formula, space group, case, method, result, experiment
orthorhombic Cs2NaGaP2, "Ibam, orthorhombic", -, HSEsol, magnetization M 0.0 μB per atom, -
NaPt, P63/mmc, -, r2SCAN+rVV10, magnetization M 0.0 μB per atom, -
KNaS2O7, C2, -, HSE06, ΔEf -1.7 eV/atom, -
orthorhombic ZnWTeO6, "P2_12_12, orthorhombic", -, r2SCAN, ΔEf -1.7 eV/atom, -
hexagonal lithium aluminium oxide, "P6_3mc, hexagonal", -, an optimally tuned hybrid, calculated energy gap 10.3 eV, -
inverse spinel dimagnesium titanate, "Imma, orthorhombic", -, r2SCAN+U, magnetization M 0.0 μB per atom, -
LiCd2Te2F13, P1, -, r2SCAN+D4, calculated energy gap 5.0 eV, -
orthorhombic Y2BeThO6, "Cmc2_1, orthorhombic", -, r2SCAN, density 6.59 g cm⁻³; E_hull (compound itself excluded from the hull) 121 meV per atom; cohesive energy Ec 7.17 eV/atom, -
trigonal Ta4NbGe3B, "P-31m, trigonal", spin-paired calculation, PBE, ΔEf -0.5 eV/atom, -
LiAuF4, P4/mcc, -, DD-r2SCANH with spin-orbit coupling, excess of the smallest direct bandgap over the fundamental bandgap at the DD-r2SCANH level 0.00 eV, -
CsWO2N, Pbcm, -, r2SCAN, G 12 GPa; modulus of elasticity 29 GPa, -
spinel Y2CdSe4, -, "gap: G0W0, wavelength: 589, thickness: 500", "an independent-particle absorption spectrum (r2SCAN+rVV10, shifted to G0W0's gap)", calculated absorption onset relative to the band gap 0.07 eV; 589 nm refractive index 2.60; birefringence Δn at 589 nm 0.000, -
triclinic LiMn2O2(PO4), "P-1, triclinic", -, r2SCAN+U, atomic volume 10 Å³/atom, -
TbHg3, Pm-3m, -, r2SCAN, atomic volume 24 Å³/atom, -
hexagonal potassium trichloronickelate(II), "P6_3/mmc, hexagonal", -, r2SCAN+U, atomic volume 24 Å³/atom, KNiCl3 (P63cm): volume = 23.80 Å³/atom (diffraction)
orthorhombic Rb2P3, "Fmmm, orthorhombic", -, HSE06, calculated energy gap 1.4 eV, -